With PET-OMat-S (machine-learned potential), we obtain for GeSi2O6 [C2] (under +1.5% shear between [010] and [100]) (remark: without LO-TO splitting) a top optical phonon of 1094 cm-1.
With GGA-PBEsol, we obtain for TaW [Cmmm] (-3.6% biaxial strain in the (100) plane) (remark: without LO-TO splitting) a top optical phonon of 219 cm-1.
With PET-MAD-S 1.6 (machine-learned potential), we obtain for InGaPAs [R3m] ((0001) in-plane biaxial strain of +0.75%) (remark: without LO-TO splitting) a top optical phonon of 318 cm-1.
Calculations on Lu2CoIn3 [P63/mmc] with MACE-MPA-0 (machine-learned potential) (remark: without LO-TO splitting) yield a top optical phonon of 224 cm-1.
With GGA-PBE, we obtain for a 2D sheet of WTe2 (remark: without LO-TO splitting) a top optical phonon of 239 cm-1.
With MACE-MPA-0 (machine-learned potential), we obtain for Ti4CrAlN2 [P-6m2] (remark: without LO-TO splitting) a top optical phonon of 504 cm-1.
With GGA-PBE, we obtain for WMoO6 [P4mm] (pressurized to 3 GPa) (remark: without LO-TO splitting) a top optical phonon of 1005 cm-1.
Calculations on Cd3ZnSe4 [P-43m] with PET-OMat-S (machine-learned potential) (remark: without LO-TO splitting) yield a top optical phonon of 178 cm-1.
Calculations on HfPtS2Se2 [Pm] (under +2.25% shear between [010] and [100]) with PET-OMAD-S+D3(BJ) (machine-learned potential) (remark: without LO-TO splitting) yield a top optical phonon of 337 cm-1.
With PET-MAD-S 1.6 (machine-learned potential), we obtain for Mg5S3Se2 [R3m] (remark: without LO-TO splitting) a top optical phonon of 402 cm-1.
Calculations on rutile SnO2 [P42/mnm] (+2% biaxial strain in the (001) plane) with MACE-MPA-0 (machine-learned potential) (remark: without LO-TO splitting) yield a top optical phonon of 675 cm-1. Experimentally, unstrained SnO2 (rutile, P42/mnm) has a highest zone-centre phonon of 776 cm⁻¹ (single crystal, B2g, Raman).
Calculations on Ag6InSn [P4/mmm] with GGA-PBE (remark: without LO-TO splitting) yield a top optical phonon of 138 cm-1.
Calculations on CdGeN2 [P3m1] with RPBE (remark: without LO-TO splitting) yield a top optical phonon of 740 cm-1.
Calculations on Mg2Zn2TeSe3 [Fmm2] with PET-OMat-S (machine-learned potential) (remark: without LO-TO splitting) yield a top optical phonon of 284 cm-1.
With MACE-MPA-0+D3(BJ) (machine-learned potential), we obtain for zinc-blende SiC (-3% (001) biaxial strain, out-of-plane dimension fixed) (remark: without LO-TO splitting) a top optical phonon of 821 cm-1. In the lab, unstrained SiC (3C (zinc blende), F-43m) shows a highest zone-centre phonon of 797.5 cm⁻¹ (292 K, FTIR reflectance).
With PET-OMat-S (machine-learned potential), we obtain for Cu2SiP2Cl2 [Fmm2] (remark: without LO-TO splitting) a top optical phonon of 551 cm-1.